Calculated properties

TASK gives dolomite-type C₂MgO₆Sr ((0001)-plane biaxial strain: +2%, cell clamped out of plane) a calculated minimum vertical band gap of 6.738 eV.

GAM gives Ba3RaPd2O6 in C2 (remark: doubtful: the cell and its end members may not have kept one structure) a formation energy referenced to the Immm phases of Ra₂PdO₃ and Ba₂PdO₃ of 2.089 meV per atom.

r2SCAN gives vacancy-ordered double perovskite Cl₆Rb₂Sn (uniaxially strained by -1% along [001]) a cell volume per atom of 29.2 Å³/atom. Experimentally, unstrained Cl6Rb2Sn (Fm-3m) has a volume of 28.94 Å³/atom (diffraction).

SevenNet-l3i5+D3(BJ) (machine-learned potential) gives Mg₃O₄Zn in P3m1 a cell volume per atom of 12.0 Å³/atom.